α-VO(HPO4)·2H2O: calculated and measured properties

Volume. Measurements give 9.49 Å³/atom (293 K, diffraction) and 9.51 Å³/atom (diffraction). Calculations give 8.96 Å³/atom with r2SCAN+U+rVV10.